First-principles data

FeCo<sub>2</sub>Zn in No. 225 by GGA-PBEsol -> calculated energy band gap 0.00 eV
Al<sub>2</sub>(P<sub>2</sub>O<sub>6</sub>)(O<sub>2</sub>) in No. 2 by HSE -> calculated energy band gap 5.56 eV [measured: Al2(P2O6)(O2) (phase not stated): optical gap 8.1 eV]
Li<sub>4</sub>HgS<sub>3</sub> in No. 38 by HSEsol -> calculated energy band gap 3.69 eV
ZrTiO4 in Cmmm by HSE -> calculated energy band gap 3.68 eV [measured: ZrTiO4 (alloy, Pbcn): band gap 3.65 eV (diffuse reflectance at room temperature)]
zeolite Li-A(BW) (LiAlSiO<sub>4</sub>·H<sub>2</sub>O) by HSE -> calculated energy band gap 6.67 eV
Bi3ScO6 in R-3 by r²SCAN -> calculated energy band gap 2.80 eV
ZrSnS4 in P63/mmc by r2SCAN+rVV10 -> calculated energy band gap 0.80 eV
Mg2PN3 in Cmc21 by HSE -> calculated energy band gap 5.06 eV [measured: band gap 5.0 eV (powder, diffuse reflectance)]
MoReAlSi<sub>3</sub> in No. 136 by r²SCAN -> calculated energy band gap 0.00 eV
P<sub>2</sub>S<sub>7</sub> in No. 14 by HSE -> calculated energy band gap 2.96 eV
RaAt2 in Fm-3m by HSE -> calculated energy band gap 3.37 eV
Au<sub>3</sub>AlO<sub>4</sub> in No. 2 by HSE -> calculated energy band gap 0.45 eV
Y<sub>2</sub>ZnGeO<sub>6</sub> in No. 121 by r²SCAN -> calculated energy band gap 3.41 eV
Au<sub>2</sub>O<sub>3</sub>Se<sub>3</sub>S in No. 1 by HSE06+D3 -> calculated energy band gap 0.53 eV
Hf<sub>3</sub>WN<sub>6</sub> in No. 206, non-spin-polarized by r²SCAN -> calculated energy band gap 1.35 eV
TlNdVN<sub>3</sub> in No. 129, non-spin-polarized by r²SCAN (remark: 4f levels left out) -> calculated energy band gap 0.00 eV
Ga<sub>7</sub>Ge<sub>2</sub> in No. 51 by r²SCAN -> calculated energy band gap 0.00 eV
Ba<sub>2</sub>SnO<sub>3</sub> in No. 164 by r²SCAN -> calculated energy band gap 2.38 eV
La2SbO5 in P-1 by r2SCAN+rVV10 -> calculated energy band gap 3.33 eV
MnPdPt in No. 62 by r²SCAN -> calculated energy band gap 0.00 eV
Rb3Hg2Cl7 in I4/mmm by HSEsol -> calculated energy band gap 1.56 eV
ZrMnP<sub>2</sub>S in No. 57, non-spin-polarized by r2SCAN+rVV10 -> calculated energy band gap 0.00 eV
Tl<sub>4</sub>SnS<sub>4</sub> in No. 12 by r2SCAN+rVV10 -> calculated energy band gap 0.80 eV [measured: Tl4SnS4 (monoclinic): band gap 1.31 eV]
Al(PF6)3 in R32 by GW (G0W0 from r2SCAN) -> calculated energy band gap 13.45 eV